Simulation summary

When ZnS [Pmmn] is calculated with LDA, the V/N is 20.4 Å³/atom. In experiments on ZnS (16-layer polytype, P63mc), the volume is 19.78 Å³/atom (diffraction).
We ran PET-OMat-S (machine-learned potential) on WNb2CN2 [Amm2, orthorhombic] (+3% shear strain between [010] and [001]) (remark: without LO-TO splitting) and found that its highest phonon wavenumber at q = 0 (without LO–TO splitting) is 637 cm-1.
We ran r2SCAN on SrRuP [P4/nmm] (-2.4% biaxial strain in the (001) plane) and found that its N(E) within ~0.2 eV of E_F is 0.487 states/eV per atom, its energy difference ΔE with respect to the unstrained lattice is 15.82 meV per atom and its average in-plane stress (tensile positive) is -4.470 GPa.
We ran PBEsol on scandium tantalate [Cmc21, orthorhombic] and found that its formation energy per atom is -3.13 eV/atom.
When La2NbAsO8 [I-4m2] is calculated with r2SCAN, the electron effective mass m* is 1.90 m₀.
We ran LDA on B2AsSb [R3m, rhombohedral] (-1.5% uniaxial strain along [1-100]) and found that its calculated direct band gap is 1.641 eV.
When Al5PBi2Sb2 [R3m, rhombohedral] (+0.8% biaxial strain in the (0001) plane) is calculated with PBEsol, the calculated electronic band gap is 0.00 eV.
We ran HSE06 on ZrRhPdAu [Pmmm] (+1.6% uniaxial strain along [010]) and found that its calculated electronic band gap is 0.00 eV.
We ran r2SCAN on cubic potassium trifluorozincate (at 5 GPa) and found that its frequency of the lowest Γ-point optical mode (negative values denote imaginary frequencies) is 148.4 cm-1.
We ran HISS on PdK2F3Cl [Amm2, orthorhombic] (remark: doubtful) and found that its directional harmonic mean hole mass ⟨1/m_h*⟩⁻¹ is 2.591 m₀.
We ran PBEsol on WMoRu [P4/nmm] and found that its V/N is 15.1 Å³/atom.
We ran SevenNet-0 (machine-learned potential) on ZnMg3Ba2 [R-3m, rhombohedral] and found that its frequency of the lowest Γ-point optical mode (negative values denote imaginary frequencies) is -58.83 cm-1.
We ran r2SCAN on TiCu5 [F-43m] and found that its formation energy per atom is -0.02 eV/atom.
When Sc2TiO5 [Cmc21] is calculated with MACE-MPA-0 (machine-learned potential), the formation energy per atom is -3.41 eV/atom.
We ran PBEsol on Hf4AgC2S [P-6m2] and found that its formation energy per atom is -0.98 eV/atom.
When Al2Mo [P2/m, monoclinic] is calculated with r2SCAN, the mean distance d_avg of the 12 nearest atoms from the Mo site is 2.784 Å.
When B2 CoFe [Pm-3m] is calculated with HSE06, the magnetic moment is 2.50 Bohr magnetons per atom. When CoFe (Pm-3m) is measured, the saturation moment per atom is 2.5 μB (ordered CsCl type, 298 K, atomically ordered, approximate value).
When NiBa2N2 [Fmmm, orthorhombic] is calculated with LDA, the maximum atom-resolved spin moment is 0.853 μ_B.
When Pt2Zr2Se7Te [P3m1, trigonal] is calculated with HSE06+D3(BJ), the calculated electronic band gap is 0.00 eV.
When alpha-lead monoxide (+3% biaxial strain in the (110) plane, other dimensions held) is calculated with HSE06, the calculated electronic band gap is 2.24 eV. Measurements on unstrained PbO (α, P4/nmm) find a band gap of 1.96 eV (direct).
We ran HSE06+D3 on GeH3Cl [Cmc21] (at 3 GPa) and found that its calculated direct band gap is 6.072 eV.
When BiCd2Ag3O6 [C2/m, monoclinic] (-2% biaxial strain in the (010) plane) is calculated with PBEsol (remark: without LO-TO splitting), the highest phonon wavenumber at q = 0 (without LO–TO splitting) is 589 cm-1.
When AuCaSrSb [F-43m, cubic] is calculated with HISS+SOC, the calculated electronic band gap is 0.53 eV.
When Sn2BO3Br [P321, trigonal] (on the lattice of Pb2BO3Br) is calculated with optB88-vdW, the calculated electronic band gap is 2.74 eV.
When Al2ScSi [I4/mmm, tetragonal] is calculated with HSE06, the formation energy per atom is -0.43 eV/atom.
When LiClF4 [I-4] is calculated with r2SCAN, the average ε_∞ is 2.254, the orientationally averaged refractive index in the long-wavelength limit is 1.501 and the optical birefringence (extraordinary minus ordinary) is -0.305.
We ran TM on lithium hexafluorogermanate [P-31m, trigonal] and found that its calculated electronic band gap is 6.24 eV.
When PbCdF6 [R-3, rhombohedral] (on the lattice of ZnPbF6) is calculated with WC, the calculated direct band gap is 2.500 eV.
When CsNaS [P4/nmm] is calculated with PBEsol, the frequency of the lowest Γ-point optical mode (negative values denote imaginary frequencies) is 52.91 cm-1, the mean phonon thermal conductivity κ_ph at a temperature of 300 K is 1.312 W/m-K, the 300 K lattice thermal conductivity (LTC) transverse to the c axis is 1.470 W/m-K, the lattice thermal conductivity in the c direction at 300 K is 0.998 W/m-K and the isotopically pure lattice thermal conductivity κ_pure at 300 K, averaged over x, y and z is 1.313 W/m-K.
When SnLa4SeS2 [I-4m2, tetragonal] is calculated with PBEsol, the V/N is 27.6 Å³/atom.
We ran HSE06 on HfTiO4 [P21/m] and found that its calculated electronic band gap is 4.46 eV. When HfTiO4 (orthorhombic, Pbcn) is measured, the optical gap is 3.42 eV (nanostructure, nanocrystalline sputtered film, allowed indirect transition, optical transmission).
When Zn5S3SeTe [R3m] (-1.5% biaxial strain in the (10-10) plane) is calculated with PET-OMat-S (machine-learned potential), the V/N is 22.2 Å³/atom.